How well do first-principles methods describe CsAuTe (Pmma)?

Volume: calculated: PET-OMat-S (machine-learned potential) 43.44 Å³/atom; GGA-PBE 43 Å³/atom; HSE06+D3 37.1 Å³/atom; GGA-PBEsol 38.49 Å³/atom; rev-vdW-DF2 39.36 Å³/atom; r²SCAN 41 Å³/atom; HSEsol 39 Å³/atom; PET-OMat-S+D3(BJ) (machine-learned potential) 39.18 Å³/atom; HSE 42.24 Å³/atom; r2SCAN+rVV10 38.89 Å³/atom | lab: 39.55 Å³/atom (diffraction)